[HSE06@PBE] rhombohedral potassium niobate (space group R3m), uniaxial strain ∥ [0001]: +2%, transverse dimensions constant: calculated smallest direct gap = 5.346 eV
[HSE06 hybrid DFT] zirconium silicate (space group Cmmm): calculated smallest direct gap = 3.091 eV
[HSE06@PBE] tin dioxide (space group P6_322): calculated smallest direct gap = 3.802 eV; vs measured: SnO2 (tetragonal, P42/mnm): band gap 3.6 eV
[BLYP] CaCd4P4Sr (space group C2/m): calculated smallest direct gap = 0.914 eV
[mBJ] MgCdSSe (space group Pmm2): calculated smallest direct gap = 2.854 eV
[HSE06@PBE] Al2LaO6Y (space group R32), uniaxially strained by -2% along [0001]: calculated smallest direct gap = 6.711 eV
[GW (G₀W₀@PBE)] hexagonal boron nitride, ε_biax = +3% in the (0001) plane, all other strains zero: calculated smallest direct gap = 4.764 eV; vs measured: BN (hexagonal (layered), P63/mmc): smallest direct gap 6.42 eV (film, 300 K, photocurrent excitation spectroscopy)
[r2SCAN meta-GGA] zinc-blende boron phosphide (space group F-43m), -1.5% isotropic strain within the (111) plane: calculated smallest direct gap = 3.359 eV; vs measured: BP (F-43m): smallest direct gap 4.25 eV (film, photo- and electroreflectance)
[r2SCAN meta-GGA] Al2As3Ga2Sb (space group Amm2): calculated smallest direct gap = 0.708 eV
[HSE06@PBE] beryllium selenide (space group P4_2/mnm): calculated smallest direct gap = 4.269 eV; vs measured: BeSe (zincblende, F-43m): smallest direct gap 5.5 eV (direct gap at zone centre)
[HSE06+D3(BJ)] cubic cesium lead bromide (space group Pm-3m), 3 GPa: calculated smallest direct gap = 1.469 eV
[HSE06@PBE] Mg6S5Te (space group P3m1): calculated smallest direct gap = 1.929 eV
[r2SCAN meta-GGA] Mg2Br3F, sheet: calculated smallest direct gap = 3.063 eV
[GLLB-SC] O9TeW2 (space group Cmmm), 2.5 GPa: calculated smallest direct gap = 2.827 eV
[DFT (PBEsol)] H2KLiO2 (space group Pm), ε_biax = -3% in the (100) plane, all other strains zero: calculated smallest direct gap = 3.068 eV
[r2SCAN+rVV10] Zn3Bi2S2Cl8 (space group C2/m): calculated smallest direct gap = 3.143 eV